Calculated properties

PET-OMat-S (machine-learned potential) run on cobaltite (CoAsS) finished: V/N = 14.5 Å³ per atom [experimental value: volume 14.51 Å³/atom (diffraction)]
PET-MAD-S 1.6+D3(BJ) (machine-learned potential) run on alpha-tetrathiafulvalene (C6H4S4) (P21/c), at 1.5 GPa finished: V/N = 12.1 Å³ per atom [experimental value: C6H4S4 (P21/c) at ambient pressure: volume 13.85 Å³/atom (98 K, diffraction)]
r2SCAN run on Hg1 Mg1 Se4 Zn2 (Aem2) finished: V/N = 25.1 Å³ per atom
r2SCAN run on Ga2SbAs (P-6m2) finished: V/N = 21.6 Å³ per atom
HSE06 run on Ir1 Ni1 Sr1 (Imma), -0.8% uniaxial strain along [100] finished: V/N = 17.8 Å³ per atom
r2SCAN+D3(BJ) run on Ga8 S3 Se4 Te1 (P3m1), -2.4% biaxial strain in the (0001) plane finished: V/N = 23.2 Å³ per atom
r2SCAN run on Ga2 La2 N7 Sc3 (I4mm) finished: V/N = 13.3 Å³ per atom
rVV10 run on C₂₄H₁₅PF₆O₈S₈ (P1̄) finished: V/N = 11.2 Å³ per atom
r2SCAN+D3(BJ) run on Xe (P6₃/mmc), at 4.5 GPa finished: V/N = 41.2 Å³ per atom
PET-OMat-S (machine-learned potential) run on B4 Mg1 (Pnma), +3.6% biaxial strain in the (001) plane finished: V/N = 9.4 Å³ per atom [experimental value: unstrained B4 Mg1 (Pnma): volume 9.04 Å³/atom (diffraction)]
SevenNet-l3i5 (machine-learned potential) run on SrScAg2Ga2 (P-3m1) finished: V/N = 22.8 Å³ per atom
MS-PBEl run on As1 Au1 Ca1 (P6̄m2) finished: V/N = 23.2 Å³ per atom
PET-OMat-S (machine-learned potential) run on Ni1 Ti2 W3 (C2), at 8 GPa finished: V/N = 15.0 Å³ per atom
PBEsol run on Gd2 S2 Te1 (I4/mmm) finished: V/N = 26.2 Å³ per atom
MACE-MPA-0 (machine-learned potential) run on BaBiCuS3 (Cmcm) finished: V/N = 25.1 Å³ per atom
HSE06 run on Cd1 S3 Zn2 (Cmc2₁) finished: V/N = 21.6 Å³ per atom
HSE06 run on Mg2AgAu3Cd10 (Cm) finished: V/N = 20.6 Å³ per atom
PBEsol run on Au3 Mo1 Pd4 (I4/mmm) finished: V/N = 15.5 Å³ per atom
r2SCAN+D3(BJ) run on Re1 S1 Se5 W2 (Cm), +1.5% biaxial strain in the (001) plane finished: V/N = 20.3 Å³ per atom
HSE06+D3 run on C₁₄H₄S₁₂ (P1̄), +2% uniaxial strain along [010] finished: V/N = 16.4 Å³ per atom [experimental value: unstrained C14H4S12 (P-1): volume 15.67 Å³/atom (292 K, diffraction)]
r2SCAN+D3(BJ) run on C3 Te2 (Cmce) finished: V/N = 25.9 Å³ per atom
rVV10 run on As1 Ba1 Ru1 (P4/nmm) finished: V/N = 28.8 Å³ per atom
PBEsol run on Au1 Pd1 (R3̄m), -1.5% biaxial strain in the (11-20) plane finished: V/N = 15.6 Å³ per atom
PBEsol run on Cu1 In1 Pd1 Zr1 (F4̄3m) finished: V/N = 16.7 Å³ per atom